crystal	space group	case	method	remark	result	measured
Zn2Cd4S3Te3	Cm	biaxially strained by +0.5% in the (001) plane	hybrid DFT (HSE06)	-	d_max from S to its first coordination shell 2.601 Å; lattice strain perpendicular to the (001) planes -0.387 %	-
ZnCa3	Cmcm	-	DFT (PBEsol)	-	mean density of states in a window of roughly ±0.2 eV centred on EF 1.100 states/eV per atom	-
Hf3GeC2	P63/mmc	-	PET-MAD-S 1.6 (machine-learned potential)	-	polycrystalline shear modulus in the Voigt-Reuss-Hill approximation 114.6 GPa; VRH Young's modulus 282.4 GPa; elastic stiffness constant C11 312.7 GPa; elastic stiffness constant C12 93.29 GPa; elastic stiffness constant C13 123.0 GPa; elastic stiffness constant C33 276.2 GPa	-
IrGe4	P3121	uniaxial strain ε = +1% along [11-20]	DFT (r2SCAN)	-	c 7.787 Å; crystal density 9.116 g cm⁻³; mean distance to the closest neighbouring atom 2.552 Å; shortest bond length from Ge to its first coordination sphere 2.531 Å; d_max from Ge to its first coordination shell 3.141 Å; ⟨ε⊥⟩ -0.281 %	unstrained IrGe4 (hexagonal, P3121): a = 6.211, c = 7.772 Å
In2B4PSb5	P3m1	biaxially strained by +1.5% in the (0001) plane	r2SCAN+rVV10	-	average volume per atom 22.0 Å^3/atom	-
TiMnF6	P-1	-	DFT (PBEsol)	doubtful	me* 2.97 m₀	-
body-centered cubic V	-	uniaxial strain ε = +0.75% along [111]	DFT (LDA)	-	average volume per atom 12.6 Å^3/atom	unstrained V (Im-3m): volume = 13.86 Å³/atom (diffraction)
MnScO3	P21/c	-	hybrid DFT (HSE06)	not the ground state	maximum spin magnetic moment on a single atom 3.779 μB	MnScO3 (hexagonal YMnO3 type, P63cm): ordered moment = 4 μB (for Mn, approximate, neutron diffraction)
WY6S12	R-3	-	DFT (r2SCAN)	-	mh* (harmonic average over directions) 0.648 m₀	-
IrLa2Ba	R-3m	(0001) biaxial strain, ε∥ = +1%, ε⊥ = 0	hybrid DFT (HSE06)	-	mean density of states in a window of roughly ±0.2 eV centred on EF 0.761 states/eV per atom; avg. Fermi velocity vF 3.529 10⁵ m/s; strain energy per atom 1.801 meV/atom; average in-plane stress (σxx + σyy)/2 (tensile > 0) 0.695 GPa	-
Mn2CoSc3	P4/mmm	-	TM	-	magnetic moment per atom 0.70 μB per atom	-
Mn4WTa5	P4/mmm	-	hybrid DFT (HSE06)	-	computed E_gap 0.00 eV	-
W2S3	P21/m	-	DFT (r2SCAN)	-	length of lattice vector a 6.127 Å; b 3.214 Å; c 8.682 Å; crystal density 9.239 g cm⁻³; mean distance to the closest neighbouring atom 2.399 Å; interaxial angle β in the conventional cell 102.8 degrees	-
orthorhombic V2O5	Pmmn	-	B3PW91	-	computed minimum direct energy gap 4.145 eV; median energy of optical transitions 7.699 eV	smallest direct gap = 2.3 eV (powder, diffuse reflectance)
CsTiSe2	C2/c	-3% biaxial strain in the (100) plane	DFT (r2SCAN)	-	average volume per atom 34.9 Å^3/atom	-
orthorhombic ZrCaO3	Pnma	-	DFT (PBEsol)	-	average volume per atom 12.8 Å^3/atom	volume = 12.87 Å³/atom (diffraction)